A sheet of HfSnS2SeTe was studied in HSE03, where its computed bandgap energy equals 0.00 eV.

A neutral oxygen vacancy defect (site 2 of 4) in akdalaite (HAl₅O₈) (28-atom simulation cell) was studied in PBE, where its computed widest DOS gap near the Fermi level E_F equals 2.756 eV and its computed gap between the highest occupied and lowest unoccupied levels equals 2.756 eV.

Within PBE, a neutral arsenic-on-indium antisite (site 3 of 4) in indium aluminum arsenide (In₄AlAs₅) in Cm, #8 (30-atom simulation cell) is found to have a computed gap between the highest occupied and lowest unoccupied levels of 0.000 eV.

AlIn3Ga2As6 in P1 was studied in PBEsol+D3(BJ) (remark: doubtful: the gap is so narrow that the bands may be inverted), where its reciprocal of the direction-averaged inverse hole effective mass equals 0.058 mₑ.

Measurements on bulk RhPb2 (C16, I4/mcm) find a band gap of 0 eV (a metal, no gap). The (101) surface of RhPb2 in I4/mcm (6.6 Å film) was studied in PBEsol, where its computed bandgap energy equals 0.00 eV.

A (110) slab of sodium carbide (NaC) in I4₁/acd, #142 (t_film = 7.2 Å) was studied in PBE+D4, where its ionization energy equals 4.97 eV.

Within PBEsol, indium gallium aluminum nitride (InGaAlN₃) in Cm, #8 is found to have an average electron effective mass of 0.16 mₑ.

A film with its surfaces parallel to the (101̄0) planes of AuSn intermetallic (with a thickness of about 8 Å) was studied in PBE, where its WF equals 4.18 eV.

Sulfur substituting for iodine in rhombohedral CsGeI₃ (with 16.7% sulfur) was studied in r2SCAN, where its c lattice constant equals 10.67 Å, its average distance from the dopant site to its 2 nearest neighbors equals 2.333 Å and its ΔV/V (per-atom volumes) equals -10.02 %.

A neutral sulfur vacancy defect in Hf3 S1 Se5 in P3m1, #156 (63-atom simulation cell) was studied in PBE+D3(BJ), where its average outward breathing displacement of the defect's nearest neighbours equals 0.354 Å and its maximum atomic displacement in the host lattice equals 0.357 Å.

A (100) slab of tantalum arsenide (TaAs) in I4₁md, #109 (t_film = 5.2 Å) was studied in PBEsol (remark: doubtful: it includes the strain energy of another functional's geometry), where its specific surface energy equals 2.58 J m-2.

In the lab, ZnTe (F-43m) shows a volume of 28.22 Å³/atom (diffraction). Within PET-MAD-S 1.6 (machine-learned potential), cubic ZnTe is found to have a volume per atom of 28.5 Å³/atom.

Ge1 S4 Sn1 in I4̄, #82 was studied in PBE+D3(BJ) (remark: doubtful: it relaxed to a cell whose proportions differ from the given one's by over 8%), where its volume per atom equals 24.6 Å³/atom.

F substituting for O (site 1 of 4) in WTiRu2O8 in Cmm2 (12.5% F) was studied in PBE (remark: doubtful: the average over energy may be far from the value at the Fermi level itself, and can even change the other way), where its electronic DOS in a window of about ±0.4 eV centered on the Fermi energy equals 0.318 states/eV per atom.

barium strontium tin oxide (BaSr₂Sn₃O₉) in P3̄m1, #164 was studied in LDA (remark: doubtful), where its reciprocal of the direction-averaged inverse hole effective mass equals 0.955 mₑ.

tungsten ruthenium oxide (WRuO₄) in P4̄2₁m, #113 was studied in PET-OMat-S (machine-learned potential), where its Hill shear modulus equals 101.8 GPa, its VRH-averaged elastic modulus E equals 266.8 GPa, its C11 equals 325.0 GPa, its C12 equals 225.3 GPa, its C13 equals 167.6 GPa and its C33 equals 342.2 GPa.

A neutral silicon vacancy defect (site 1 of 2) in C3 Nb1 Si2 in P3m1, #156 (relative to the pure elements, supercell of 24 atoms) was studied in MACE-MPA-0 (machine-learned potential), where its defect formation enthalpy ΔH_f equals 5.80 eV.

When MnSi (P213) is measured, the saturation moment per atom is 0.2 μB (magnetization measurement). Within PBEsol, FeSi-type MnSi is found to have a total magnetic moment per atom of 0.48 μB per atom.

tungsten molybdenum silicide (W₂MoSi₆) in C222, #21 was studied in LDA, where its volume per atom equals 13.1 Å³/atom.

Within PBEsol, lithium barium calcium hydride (Li₂BaCaH₆) in Fm3̄m, #225 is found to have a transverse wave speed c_T in a polycrystalline solid of 4.013 km s⁻¹ and a Debye temperature from elastic constants of 590.8 K.

In experiments on FeP (orthorhombic MnP-type, Pnma), a = 5.197, b = 3.099, c = 5.794 Å (300 K, Pnma setting, diffraction, on the paper's own axes). Within PBEsol, MnP-type FeP in Pnma (under +4.5% of biaxial strain in the (001) plane) is found to have a cell parameter a of 5.328 Å, a cell parameter along the b axis of 3.140 Å and a c lattice constant of 5.545 Å.

Within PBEsol, silver substituting for magnesium in Cu3 Mg1 S2 Se2 in P3m1, #156 (sublattice concentration 1/4) is found to have a ΔE_sub of 2.95 eV.

Within r2SCAN, V substituting for Ti (10-fold site) in Ti2Pt2GeSi in R3m (under -0.8% of biaxial strain in the (0001) plane ({111} on the underlying cubic axes), 1 in 8) is found to have a total spin moment m_s of the cell of 1 μ_B and a maximum local spin moment of 1.486 μ_B.

Within PET-MAD-S 1.6+D3(BJ) (machine-learned potential), Cd2 Hg1 S1 Te2 in Imm2, #44 is found to have a wavenumber of the lowest-lying optical phonon at the Brillouin zone centre (negative if imaginary) of 10.68 1/cm.